DFT results

ZrNbZn₆ (Cmmm), ordered Cmmm structure by r2SCAN → cell volume per atom 16 Å³ per atom
D022 VPd₃ by optPBE-vdW (remark: not the ground state) → cell volume per atom 15 Å³ per atom [observed: volume = 14.34 Å³/atom (diffraction)]